1. Pb4Ga4GeS12 (P-42_1c, No. 114): B3LYP formation energy -0.71 eV/atom
2. gadolinium orthoaluminate perovskite: revPBE isotropic shear modulus 104 GPa, isotropic Young's modulus 259 GPa, isotropic Poisson's ratio 0.252, elastic constant C11 263 GPa, elastic constant C12 114 GPa, elastic constant C13 102 GPa [experimental value: shear modulus = 120 GPa (perovskite, isotropic aggregate value)]
3. chalcopyrite silver indium ditelluride: PBE0 formation energy -0.43 eV/atom [experimental value: formation enthalpy = -123 kJ/mol]
4. terbium tetraboride (TbB4) (P4/mbm, No. 127): B3LYP isotropic shear modulus 144 GPa, isotropic Young's modulus 341 GPa, isotropic Poisson's ratio 0.184, elastic constant C11 452 GPa, elastic constant C12 72.7 GPa, elastic constant C13 33.9 GPa
5. Li2ZnGe (F-43m, No. 216): HSEsol volume 13.9 Å³/atom [experimental value: volume = 14.28 Å³/atom (diffraction)]
6. α-TeO2 (P41212): HSE06 (remark: of the electrons alone, at long wavelengths) refractive index 2.13, birefringence 0.119 [experimental value: refractive index = 2.35, size of the birefringence = 0.16 (paratellurite, single crystal, at 589 nm)]
7. h-holmium manganite: vdW-DF-cx isotropic shear modulus 72.9 GPa, isotropic Young's modulus 191 GPa, isotropic Poisson's ratio 0.310, elastic constant C11 223 GPa, elastic constant C12 114 GPa, elastic constant C13 132 GPa
8. silver aluminum ditelluride (AgAlTe2) (I-42d, No. 122): MS2 lattice constant a 6.295 Å, lattice constant c 12.080 Å [experimental value: a = 6.309, c = 11.85 Å (chalcopyrite, 298 K)]
9. TlAgTe2 (I-4m2): vdW-DF-cx lattice constant a 3.379 Å, lattice constant c 19.626 Å [experimental value: a = 3.92, c = 15.22 Å (298 K)]
10. cadmium tetraphosphide (CdP4) (P2_1/c, No. 14): rev-vdW-DF2 lattice constant a 5.278 Å, lattice constant b 5.167 Å, lattice constant c 7.668 Å, cell angle β 99.42 degrees [experimental value: a = 5.27, b = 5.19, c = 7.66 Å (X-ray diffraction, on the paper's own axes)]
11. europic fluoride (EuF3) (Pnma, No. 62): PBEsol spin moment of Eu 5.91 μB
12. brucite MDH: vdW-DF-cx elastic constant C33 66.0 GPa, elastic constant C44 27.8 GPa, elastic constant C66 57.5 GPa [experimental value: C33 = 46.3 GPa (brucite, trigonal, single crystal, 300 K, Brillouin scattering), C44 = 21.7 GPa (brucite, trigonal, single crystal, 300 K, Brillouin scattering)]
13. indium monoantimonide-I: LDA (remark: without LO-TO splitting) highest zone-center phonon 178 cm-1 [experimental value: highest zone-centre phonon = 179.6 cm⁻¹ (zincblende, 300 K, polarized micro-Raman)]
14. columbite calcium metaniobate, on the r2SCAN+D4 structure: r²SCAN electronic permittivity 4.39
15. RbSb (P2_12_12_1, No. 19): HSE06 theoretical band gap 1.10 eV [experimental value: band gap = 0.88 eV]
16. monoclinic dilithium carbonate: revPBE electronic permittivity 2.31
17. wulfenite (PbMoO4) (I41/a): r²SCAN volume 15.0 Å³/atom [experimental value: volume = 14.90 Å³/atom (diffraction)]
18. B20 CoSi (P213): AM05 magnetic moment 0.00 μB/atom
19. rock-salt strontium monotelluride (Fm-3m, No. 225): vdW-DF-cx volume 36.4 Å³/atom
20. calcium subnitride (Ca2N) (R-3m, No. 166): MS2 formation energy -0.77 eV/atom
21. LiEuPSe4 (Ama2, No. 40): rVV10 spin moment of Eu 6.72 μB
22. delta′-LiAl3: PBE volume 16.3 Å³/atom
23. NiO (Fm-3m): revPBE+D3 (remark: D3 may have made this false) highest phonon at Γ with LO-TO splitting 441 cm⁻¹, LO phonon at Γ 441 cm⁻¹ [experimental value: zone-centre LO phonon = 573 cm⁻¹]
24. double perovskite Ba2EuSbO6: r2SCANh volume 15.3 Å³/atom [experimental value: volume = 15.29 Å³/atom (diffraction)]